Simulation summary

Formula & Symmetry & Case & Method & Remark & Result & expt. \\
\hline
HgBiCsTe3 & Cmcm & - & HSE06 & - & computed least direct gap 1.15 eV & - \\
MgGeAs2 & I-42d & - & G₀W₀@r2SCAN & - & computed excess of the least direct gap over the band gap by G0W0, before the exciton 0.00 eV & - \\
HfCaSi2O7 & C2 & - & r²SCAN & - & density 4.74 g/cm³; energy above competing phases 1 meV/atom; cohesive energy 6.80 eV/atom & - \\
SnCdCu2Te2Se2 & C2 & - & the study of doping limits (r2SCAN+rVV10, against HSE06's band edges) & - & p-type doping limit above the valence-band top 0.02 eV; n-type doping limit below the conduction-band bottom 0.198 eV & - \\
BeZnGe2As4 & I-42m & - & r2SCAN+rVV10 & - & elongation of the equilibrium shape 1.02; flatness of the equilibrium shape 1; share of the equilibrium shape on its main form of face 48 %; mean surface energy of the equilibrium shape 0.971 J/m²; formation energy of a 5 nm particle -0.056 eV per atom; sphericity of the equilibrium shape 0.95 & - \\
IrTe2 & P-3m1 & - & vdW-DF-cx & - & volume 24.0 Å³ per atom & IrTe2 (C2): volume 23.77 Å³/atom (100 K, diffraction) \\
PtRh & R-3m & - & r²SCAN & +0.04 eV on another face & adsorption energy of O by r2SCAN 0.67 eV & - \\
thorium oxysulfide & P4/nmm & - & HSE06 & - & computed least direct gap 2.05 eV & band gap 2.22 eV (single crystal, single-crystal optical absorption) \\
BaMg2P2 & P-3m1 & - & evGW0 from r2SCAN & - & least direct gap by evGW0 2.95 eV & - \\
PbS2 & I4/mcm & interstitial H & r2SCAN, against HSE06's band edges & - & formation energy of interstitial H⁺ at the valence-band top 1.30 eV & - \\
(221)-oriented RhFeNb6 surface & Pm-3 & - & r²SCAN & - & work function 3.70 eV & - \\
GaMgSrLiS4 & I-4 & - & an estimate of Ce³⁺'s light (r2SCAN+U ΔSCF and a learned potential's force constants) & - & estimated Stokes shift of Ce³⁺ 0.13 eV; estimated width of each of Ce³⁺'s two emission bands at 300 K 139 meV & - \\
AsTe5 & Cmmm & - & r2SCAN+rVV10 & - & volume 30.1 Å³ per atom & - \\
LuAu2In & Fm-3m & - & r²SCAN & - & shear modulus 26 GPa; Young's modulus 71 GPa & - \\
double perovskite NiSr2TeO6 & C2/m & - & HSE06 (on a learned potential's structures, which DFT didn't relax again where its forces were small, with any size correction from that potential's own relaxations, and in HSE06's lattice) & here with no correction for the supercell's size & migration barrier for O by vacancies in all three directions, by HSE06 1.70 eV & - \\
(001)-oriented Ni15Mn4Sb surface & P4/mmm & - & r²SCAN & - & adsorption energy of H2O by r2SCAN -0.53 eV; adsorption energy of NH3 by r2SCAN -0.76 eV; adsorption energy of H2O less that of NH3 by r2SCAN 0.226 eV & - \\
cubic scandia & Ia-3 & Nb_Sc & the study of a defect in HSE06 (with r2SCAN's lattice and size correction) & - & defect's donor level by HSE06, below the conduction-band bottom 1.42 eV; defect's acceptor level by HSE06, above the valence-band top 4.93 eV; defect's deepest level by HSE06, from the nearer band edge 2.38 eV & - \\
V4Cr5 & I4/mmm & - & PBEsol & - & shear modulus 83 GPa; Young's modulus 223 GPa & - \\
Ti4C3N & R-3m & (01-18) surface & r²SCAN & - & surface energy 1.66 J/m² & - \\
Rh2Ni3 & Immm & - & OFR2 & - & formation energy 0.06 eV per atom & - \\
(21-1)-oriented Hf4ON surface & P21/c & - & r2SCAN+rVV10 & - & surface energy 2.45 J/m² & - \\
RuWTa3 & Cmcm & - & r²SCAN & - & shear modulus 124 GPa; Young's modulus 321 GPa & - \\
ScMgAl2 & P4/mmm & interstitial S & r²SCAN & - & binding energy of one added S atom -0.13 eV; volume that one added S atom takes up 26.1 Å³; change of the cell's net moment with one S atom added 0.00 μB & - \\
brookite (titania) & - & - & r²SCAN & - & bulk modulus 215 GPa & TiO2 (tetragonal): bulk modulus 206 GPa (polycrystal, 293 K, isotropic average from single-crystal data) \\
Mn2Fe3Ge & P63/mmc & (21-30) surface & r²SCAN & - & surface energy 1.75 J/m² & - \\
PbLa4Sb2 & I-42d & - & r2SCAN+rVV10 & the magnetic order is undecided & largest atomic moment 0.14 μB; magnetisation 0.07 T; size of the spin polarisation at Fermi level 7 %; lead of parallel spins over the best other order 0.0 meV per magnetic atom & - \\
GaCdAgTe3 & Cc & - & HSE06 & - & computed least direct gap 1.10 eV; computed band gap with spin-orbit coupling 0.91 eV & - \\
(0001)-oriented Ta2Cd4O9 surface & P-3c1 & - & r²SCAN & - & semilocal electron affinity 2.87 eV; semilocal ionisation energy 5.70 eV & - \\
ZnCdSi2As4 & I-4 & - & HSE06 & - & computed band gap 1.70 eV & - \\
bismuth copper oxytelluride & P4/nmm & - & r2SCAN+rVV10 & - & formation energy -0.64 eV per atom & - \\
huntite-type terbium gallium borate & - & - & HSE06 & without spin-orbit coupling & complexity factor of the electrons in HSE06 1; electron mass in HSE06, in the lightest direction 0.54 mₑ; electron mass in HSE06, in the heaviest direction 0.60 mₑ; least vertical distance from the electrons' band to the next, near its edge, in HSE06 0.78 eV; assured complexity factor of the electrons in HSE06 1; assured density-of-states mass of the electrons in HSE06 0.54 mₑ & - \\
Tl4TeSe5 & I4/m & - & r2SCAN+rVV10 & - & density 8.14 g/cm³; energy above competing phases 36 meV/atom; cohesive energy 2.80 eV/atom; states at Fermi level 0.53 per eV per atom & - \\